Simulation summary

Within SCAN, AsCu₄KS₄ [P2₁, monoclinic] is found to have a calculated band gap of 1.38 eV.

BFe₂O₁₂P₃ [P6₃/m, hexagonal] was studied in BLYP, where its spin moment of Fe equals 3.77 μB.

Experimentally, Cu12S13Sb4 (I-43m) has a volume of 19.00 Å³/atom (295 K, diffraction). Cu₁₂S₁₃Sb₄ tetrahedrite was studied in vdW-DF2, where its volume equals 21.6 Å³/atom.

In the lab, B2Os (Pmmn) shows a = 4.685, b = 2.873, c = 4.077 Å (orthorhombic, powder XRD, on the paper's own axes). Within BLYP, RuB2-type B₂Os is found to have a lattice constant a of 2.931 Å, a lattice constant b of 4.745 Å and a lattice constant c of 4.132 Å.

In the lab, BaCrO4 (Pnma) shows a bulk modulus of 53.3 GPa (powder, synchrotron X-ray diffraction in a diamond-anvil cell with helium). hashemite (BaCrO₄) was studied in r2SCAN+rVV10, where its bulk modulus equals 60 GPa.

In the lab, BrTl (Pm-3m) shows a longitudinal speed of sound of 2.13 km/s (298 K), a transverse speed of sound of 1.096 km/s (CsCl type, single crystal, 298 K, Hill average of single-crystal constants, ultrasonic pulse) and a Debye temperature of 116 K (cubic, single crystal). Within r2SCAN+rVV10, B2 BrTl is found to have a longitudinal speed of sound of 2.41 km/s, a transverse speed of sound of 1.26 km/s and a Debye temperature of 134 K.

monoclinic KLuO₈W₂ was studied in DFT-r2SCAN (remark: without LO-TO splitting), where its highest zone-center phonon equals 941 cm-1.

Measurements on Mn2O4Zn (I41/amd) find a = 5.75, c = 9.17 Å (hetaerolite). Mn₂O₄Zn [I4₁/amd, tetragonal] was studied in BLYP, where its lattice constant a equals 5.786 Å and its lattice constant c equals 9.606 Å.

CeClO₄W [Pc, monoclinic] was studied in DFT-HSE06, where its calculated band gap equals 3.07 eV.

In the lab, Mg2Sn (Fm-3m) shows a refractive index of 3.94. antifluorite Mg₂Sn was studied in HSE06+D3 (remark: of the electrons alone, at long wavelengths), where its refractive index equals 3.84 and its birefringence equals 0.000.

As measured, Zn2SiO4 (R-3) has a volume of 12.46 Å³/atom (diffraction). Zn2SiO4 [R-3] was studied in vdW-DF2, where its volume equals 13.4 Å³/atom.

Within RPBE, In₃Lu₅ [P6₃/mcm, hexagonal] is found to have a lattice constant a of 8.975 Å and a lattice constant c of 6.481 Å.

Experiment gives CsF (Fm-3m) a = 6.02 Å (NaCl structure, 293 K). Within DFT (LDA), B1 CsF is found to have a lattice constant a of 5.812 Å.

When Ga3Nb5 (I4/mcm) is measured, a = 10.301, c = 5.06 Å (diffraction). Ga₃Nb₅ [I4/mcm, tetragonal] was studied in rev-vdW-DF2, where its lattice constant a equals 10.304 Å and its lattice constant c equals 5.052 Å.

Measurements on Bi2O2Se (I4/mmm) find a = 3.88, c = 12.16 Å (tetragonal layered). Within optB88-vdW, Bi₂O₂Se [I4/mmm, tetragonal] is found to have a lattice constant a of 3.922 Å and a lattice constant c of 12.368 Å.

In the lab, O5SiY2 (C2/c) shows a = 14.406, b = 6.728, c = 10.421 Å (diffraction, on the paper's own axes). X2-O₅SiY₂ [C2/c, monoclinic] was studied in revPBE+D3, where its lattice constant a equals 14.432 Å, its lattice constant b equals 6.743 Å, its lattice constant c equals 10.415 Å and its cell angle β equals 122.11 degrees.

Within PBE+D3, C15 Fe₂Gd [Fd3̄m, cubic] is found to have a spin moment of Gd of 7.25 μB and a spin moment of Fe of 1.86 μB.

delafossite CoO₂Pd [R3̄m, rhombohedral] was studied in rev-vdW-DF2, where its isotropic shear modulus equals 88.1 GPa, its isotropic Young's modulus equals 233 GPa, its isotropic Poisson's ratio equals 0.319, its elastic constant C11 equals 321 GPa, its elastic constant C12 equals 125 GPa and its elastic constant C13 equals 139 GPa.

Within vdW-DF3-opt2, Bi₂Pb₃S₆ [Cmcm, orthorhombic] is found to have a formation energy of -0.51 eV/atom.

In experiments on GeV3 (Pm-3n), the volume is 13.55 Å³/atom (diffraction). Within vdW-DF3-opt2, A15 GeV₃ is found to have a volume of 13.2 Å³/atom.

When As3Ir (Im-3) is measured, the volume is 18.97 Å³/atom (diffraction). Within vdW-DF2, skutterudite As₃Ir is found to have a volume of 21.9 Å³/atom.

In the lab, B3Ca4LaO10 (Cm) shows a volume of 13.01 Å³/atom (diffraction). B₃Ca₄LaO₁₀ [Cm, monoclinic] was studied in optB88-vdW, where its volume equals 12.9 Å³/atom.

Within PBE+D3, calomel (ClHg) is found to have a highest phonon at Γ with LO-TO splitting of 271 cm⁻¹.

Experimentally, ClNaO3 (P213) has a volume of 14.12 Å³/atom (diffraction). Within PBE0, ClNaO₃ [P2₁3, cubic] is found to have a volume of 14.5 Å³/atom.